LiBSe2 (space group Cm, No. 8) / PET-OMat-S (machine-learned potential) (remark: without LO-TO splitting) / highest zone-center phonon: 811 cm-1
ordered Hg0.75Zn0.25S0.25Se0.75 (space group R3m, No. 160) / PET-OMat-S (machine-learned potential) (remark: without LO-TO splitting) / highest zone-center phonon: 251 cm-1
1T-TiS2 (space group P-3m1) / r2SCAN+rVV10 (remark: without LO-TO splitting) / highest zone-center phonon: 380 cm-1
GeSSe, sheet / DFT (PBE) (remark: without LO-TO splitting) / highest zone-center phonon: 351 cm-1
MoSSe (space group P-6m2, No. 187), ε_biax = +2% in the (0001) plane / PBE+D3(BJ) (remark: without LO-TO splitting) / highest zone-center phonon: 445 cm-1 [measured: MoSSe (Janus 2H-type monolayer, P3m1): highest zone-centre phonon 441 cm⁻¹ (monolayer, 298 K, Raman)]
TaNb3N4 (space group Pmm2) / DFT (PBE) (remark: without LO-TO splitting) / highest zone-center phonon: 575 cm-1
Hg3SSeTe (space group P3m1, No. 156) / DFT (PBE) (remark: without LO-TO splitting) / highest zone-center phonon: 229 cm-1
Sb2Te3 (space group R-3m, No. 166) / DFT-LDA (remark: without LO-TO splitting) / highest zone-center phonon: 171 cm-1 [measured: highest zone-centre phonon 165 cm⁻¹ (rhombohedral, Raman spectroscopy)]
Mo3N2 (space group R3m, No. 160) / PET-OMat-S (machine-learned potential) (remark: without LO-TO splitting) / highest zone-center phonon: 563 cm-1
2H-CuInO2 (space group P63/mmc, No. 194) / PET-MAD-S 1.6 (machine-learned potential) (remark: without LO-TO splitting) / highest zone-center phonon: 713 cm-1 [measured: CuInO2 (3-layer polytype, R-3m): highest zone-centre phonon 678 cm⁻¹ (powder, Raman)]
rutile-type SiO2, under 4 GPa / DFT (PBEsol) (remark: without LO-TO splitting) / highest zone-center phonon: 943 cm-1 [measured: SiO2 (P42/mnm) at ambient pressure: highest zone-centre phonon 966.2 cm⁻¹ (Raman)]
rock-salt HfN / DFT (PBEsol) (remark: without LO-TO splitting) / highest zone-center phonon: 509 cm-1